DFT results

We ran GGA-PBE on CaVIn9 (P6_3/mmc) and found that its average volume per atom is 27 A^3/atom.
When unstrained NaI (Fm-3m) is measured, the optical gap is 5.6 eV (lowest absorption peak). We ran HSE06@PBE on rock-salt NaI (under biaxial strain of +2.4% in the (001) plane, other dimensions fixed) and found that its calculated minimum vertical band gap is 4.499 eV.
We ran GGA-PBEsol on GeMoO5 (Pmn2_1) (uniaxial [010] strain of +3%, laterally clamped) (remark: doubtful) and found that its E_strained − E_unstrained is 12.71 meV/atom.
When SnBi2Sb2Te7 (P-3m1) (at 0.5 gigapascals) is calculated with HSE06@PBE (remark: doubtful: the step to a band edge, which was taken from another method's bands, may not hold here), the calculated band gap is 0.3 eV.
We ran GGA-PBEsol on Mg3PAs (Pmm2) (+2% (001) biaxial strain) and found that its calculated band gap is 1.0 eV.
We ran LAK on MnNiAgCd (P4mm) (keeping the MnNiAgGa lattice) and found that its N(E) within ~0.2 eV of EF is 0.395 states/eV per atom, its Fermi-surface average of vF is 5.814 10⁵ m/s, its spin polarization near EF is -20.54 % and its maximum site-projected spin moment is 3.968 μ_B.
Experiment gives PtSe2 (layered, P-3m1) a C33 of 31.8 GPa (film, low-frequency Raman and coherent phonon spectroscopy). When 1T-PtSe2 (P-3m1) is calculated with rev-vdW-DF2, the G_Hill is 37.16 GPa, the polycrystalline Young's modulus (Hill) is 92.36 GPa, the elastic stiffness constant C11 is 177.0 GPa, the elastic stiffness constant C12 is 58.72 GPa, the elastic stiffness constant C13 is 36.98 GPa and the elastic stiffness constant C33 is 46.71 GPa.
We ran GGA-PBEsol on NbVO4 (I-4m2) (at 5 gigapascals) and found that its magnetic moment per atom is 0.3 μ_B/atom.
When Cd0.5Zn0.5S0.5Se0.5 (wurtzite, P63mc) is measured, the band gap is 2.43 eV (film, 300 K, optical transmission). We ran RPBE on CdZnSSe (Pmm2) (under uniaxial strain of +3.6% in the [010] direction) and found that its calculated band gap is 1.1 eV.
When Li2GaInO4 (C2/m) is calculated with PET-OMat-S (machine-learned potential) (remark: without LO-TO splitting), the highest phonon wavenumber at q = 0 (without LO–TO splitting) is 538 cm⁻¹.
When Hf2Zr2C3N (R3m) is calculated with MACE-MPA-0 (machine-learned potential), the G_Hill is 187.6 GPa, the polycrystalline Young's modulus (Hill) is 456.6 GPa, the elastic stiffness constant C11 is 522.4 GPa, the elastic stiffness constant C12 is 146.5 GPa, the elastic stiffness constant C13 is 146.1 GPa and the elastic stiffness constant C33 is 499.8 GPa.
We ran GGA-PBE on Ga4AlN5 (I-4m2) (+1.5% biaxial strain in the (100) plane) and found that its electron effective mass is 0.17 m₀.
We ran MACE-MPA-0+D3(BJ) (machine-learned potential) on AlPS4 (I222) (+0.8% (001) biaxial strain) (remark: doubtful: it relaxed to a cell whose proportions differ from the given one's by over 8%) and found that its lowest zone-center optical phonon frequency (negative if imaginary) is 62.67 cm⁻¹.
We ran MACE-MPA-0 (machine-learned potential) on Nb3CS2 (P-3m1) and found that its average volume per atom is 14 A^3/atom.
When Ti5CN4 (I4/m) is calculated with PET-OMat-S (machine-learned potential), the average volume per atom is 10 A^3/atom.
When Mg4CuO5 (I4/mmm) is calculated with GGA-PBE, the N(E) within ~0.2 eV of EF is 0.314 states/eV per atom.
When Au2PbSnS5 (P3m1) is calculated with DFT-LDA, the average volume per atom is 20 A^3/atom.
We ran r²SCAN on Pb4SSeTe2 (Pm) (remark: doubtful: it includes the strain energy of another functional's geometry) and found that its formation energy from the elements is -0.6 eV/atom.
We ran GGA-PBEsol on BAl3As4 (Amm2) and found that its unit-cell parameter a is 3.842 Å, its b is 7.748 Å, its lattice parameter c is 11.02 Å, its volumetric mass density is 3.962 g/cm^3 and its mean nearest-neighbor separation is 2.276 Å.
We ran optB88-vdW on PtSeTe (P3m1) (-3.6% (10-10) biaxial strain) and found that its N(E) within ~0.2 eV of EF is 0.352 states/eV per atom, its E_strained − E_unstrained is 18.47 meV/atom and its mean in-plane stress (negative in compression) is -3.683 GPa.
We ran CHGNet 0.3.0 (machine-learned potential) on ZrTiNbN3 (Imm2) (-0.8% biaxial strain in the (001) plane) and found that its E_strained − E_unstrained is 0.849 meV/atom and its mean in-plane stress (negative in compression) is -1.633 GPa.
When FeCo2 (C2/m) (under uniaxial strain of +1.5% in the [001] direction) is calculated with SevenNet-0 (machine-learned potential), the average volume per atom is 11 A^3/atom.
Experiment gives La2O2Se (P-3m1) a volume of 20.44 Å³/atom (diffraction). We ran r2SCAN+D3(BJ) on La2O2Se (P-3m1) and found that its average volume per atom is 21 A^3/atom.
When Sr3HfZr2O9 (P4/mmm) is calculated with SevenNet-l3i5 (machine-learned potential), the average volume per atom is 15 A^3/atom.
We ran PBE+D3(BJ) on BiSe (P2_1/c) and found that its N(E) within ~0.2 eV of EF is 0.345 states/eV per atom, its G_Hill is 11.56 GPa, its polycrystalline Young's modulus (Hill) is 30.98 GPa, its energy relative to the P-3m1 phase is 137.3 meV/atom, its Voigt-Reuss-Hill Poisson ratio ν_VRH is 0.340 and its speed of sound (longitudinal, polycrystalline) is 2.430 km/s.
When Al2TaNbO8 (I-4m2) is calculated with MACE-MPA-0 (machine-learned potential), the formation energy from the elements is -2.9 eV/atom.
We ran revTPSS on TiW2NbSi4 (Pmm2) (under uniaxial strain of +1.6% in the [100] direction) and found that its N(E) within ~0.2 eV of EF is 0.482 states/eV per atom.
When Sr2ZrSnO6 (I4/m) is calculated with r²SCAN, the volumetric mass density is 5.855 g/cm^3, the mean nearest-neighbor separation is 2.174 Å, the unit-cell parameter a is 5.742 Å, the lattice parameter c is 8.277 Å and the average Sr-site bond length (12 nearest neighbors) is 2.900 Å.
We ran PBE+D3(BJ) on Ba4MgZnAs4 (I222) (remark: doubtful: it includes the strain energy of another functional's geometry) and found that its formation energy from the elements is -1.0 eV/atom.
We ran PET-OMat-S (machine-learned potential) on Mn2SnS4 (Cmmm) (-2.4% (001) biaxial strain) and found that its E_strained − E_unstrained is 7.021 meV/atom and its mean in-plane stress (negative in compression) is -2.404 GPa.
When YAl5N6 (P3m1) (under biaxial strain of +4.5% in the (11-20) plane, other dimensions fixed) is calculated with DFT-LDA, the hole effective mass (harmonic mean over directions) is 1.077 m₀.
We ran HSE on ScIn2GaN4 (P3m1) (+2.4% (0001) biaxial strain) and found that its calculated minimum vertical band gap is 1.736 eV.